r2SCAN+U gives brown phase BaNd2CuO5 a volume of 14.6 Å³/atom. Experimentally, it has a volume of 14.52 Å³/atom (diffraction).

PBEsol predicts that Ni2MnGa [Fm-3m] has a lattice constant a of 5.711 Å. As measured, it has a = 5.805 Å (L2_1, single crystal, X-ray diffraction).

PBE predicts that B20 FeGe has a longitudinal speed of sound of 5.67 km/s, a transverse speed of sound of 3.13 km/s and a Debye temperature of 444 K. Experiment gives it a Debye temperature of 390 K (cubic B20, single crystal, calorimetric, low-temperature specific heat).

revPBE gives Ti3SiC2 [P63/mmc] a volume of 12.2 Å³/atom. Experimentally, it has a volume of 11.96 Å³/atom (diffraction).

BEEF-vdW gives Mo2N [I41/amd] a lattice constant a of 4.261 Å and a lattice constant c of 8.039 Å. In the lab, Mo2N (I41/amd) shows a = 4.204 Å (β, tetragonal).

HSE06+D3 gives hexagonal CrH [P63/mmc] a volume of 8.3 Å³/atom.

HSEsol predicts that titanite (CaTiSiO5) [C2/c] has an isotropic shear modulus of 79.1 GPa, an isotropic Young's modulus of 200 GPa, an isotropic Poisson's ratio of 0.264, an elastic constant C11 of 212 GPa, an elastic constant C12 of 83.9 GPa and an elastic constant C13 of 67.9 GPa.

vdW-DF3-opt2 gives CeCu2Si2 [I4/mmm] a spin moment of Ce of 0.45 μB. When it is measured, the ordered moment is 0.1 μB (for Ce, roughly, at a low temperature, by neutron diffraction, in crystals that order, where others only superconduct).

HSE06 predicts that NdN [Fm-3m] has a lattice constant a of 5.145 Å. Experiment gives NdN (Fm-3m) a = 5.131 Å (NaCl type).

r2SCAN+U gives rock-salt TmTe [Fm-3m] (4f electrons in the valence) a lattice constant a of 6.372 Å. In experiments on it, a = 6.346 Å.

PBE gives MAX-phase Cr2AlC an isotropic shear modulus of 132 GPa, an isotropic Young's modulus of 316 GPa, an isotropic Poisson's ratio of 0.201, an elastic constant C11 of 348 GPa, an elastic constant C12 of 70.5 GPa and an elastic constant C13 of 98.1 GPa. In experiments on Cr2AlC (P63/mmc), the shear modulus is 105 GPa (polycrystal, ultrasonic speeds of sound), the Young's modulus is 245 GPa (polycrystal, ultrasonic speeds of sound) and the Poisson's ratio is 0.2.

r²SCAN gives eulytine (Bi4Si3O12) a static permittivity of 15.6. As measured, it has a static permittivity of 13.3 (ceramic, sintered at 900 °C, loss given at 15 GHz).

BEEF-vdW gives CdI2-type CoBr2 a volume of 27.0 Å³/atom.

LDA gives Cs2ZnGe3Se8 [P212121] an energy of formation of -0.62 eV/atom.

MS2 predicts that chalcopyrite ZnSnP2 [I-42d] has a volume of 22.7 Å³/atom.

r2SCAN+U gives monazite CePO4 a lattice constant a of 6.478 Å, a lattice constant b of 7.049 Å, a lattice constant c of 8.223 Å and a cell angle β of 126.26 degrees. As measured, CePO4 (P21/c) has b = 7.016 Å (diffraction, on the paper's own axes).

LAK gives CrOCl [Pmmn] an energy of formation of -2.13 eV/atom. In experiments on it, the formation enthalpy is -566.47 kJ/mol (298 K).

LDA gives BaV6O11 [P63/mmc] an elastic constant C33 of 325 GPa, an elastic constant C44 of 111 GPa and an elastic constant C66 of 106 GPa.

RPBE gives YbP [Fm-3m] a volume of 23.0 Å³/atom. Experimentally, it has a volume of 21.39 Å³/atom (diffraction).

an optimally tuned hybrid with spin-orbit coupling predicts that LiGaS2 [Pna21] (on the r2SCAN structure) has a calculated least direct gap of 5.07 eV. In the lab, it shows a band gap of 4.15 eV (orthorhombic Pna21, single crystal, optical absorption).

vdW-DF3-opt2 predicts that half-Heusler TiCoSn has a spin moment of Ti of 0.00 μB and a spin moment of Co of 0.00 μB.

LDA predicts that NaCl-type KI has a lattice constant a of 6.818 Å. In experiments on KI (Fm-3m), a = 7.05 Å (298 K).

vdW-DF2 gives half-Heusler NbFeSb an isotropic shear modulus of 63.5 GPa, an isotropic Young's modulus of 165 GPa, an isotropic Poisson's ratio of 0.294, an elastic constant C11 of 248 GPa, an elastic constant C12 of 76.2 GPa and an elastic constant C13 of 76.2 GPa.

r2SCAN0 gives HfAu [P4/nmm] an energy of formation of -0.60 eV/atom.

G0W0@r2SCAN predicts that wurtzite ZnS [P63mc] (on the r2SCAN structure) has a calculated least direct gap of 3.77 eV. Experiment gives ZnS (P63mc) a band gap of 3.91 eV (2H, 2 K, gap at Gamma).

PBE gives scacchite (MnCl2) (remark: in its own antiferromagnetic order) a net moment of 0.00 μB/atom.

CAM-B3LYP gives Cs2SnI6 double perovskite (r2SCAN+rVV10 optimized structure) a calculated least direct gap of 3.20 eV.

revPBE+D3 gives rock-salt VO [Fm-3m] a spin moment of V of 1.67 μB.

rVV10, Reuss's bound, as under hydrostatic pressure predicts that stibnite Sb2S3 [Pnma] has a bulk modulus of 29 GPa. Experimentally, it has a bulk modulus of 27.2 GPa (300 K, synchrotron powder XRD).

r2SCAN+rVV10 predicts that tetragonal BiOI [P4/nmm] has a cohesive energy of 3.38 eV per atom.

PBE0 predicts that alpha-MnAs [P63/mmc] has an energy of formation of -0.40 eV/atom. Measurements on MnAs (P63/mmc) find a formation enthalpy of -14 kcal/mol (298 K).

r2SCANh gives MnIrSn [F-43m] a spin moment of Mn of 4.10 μB.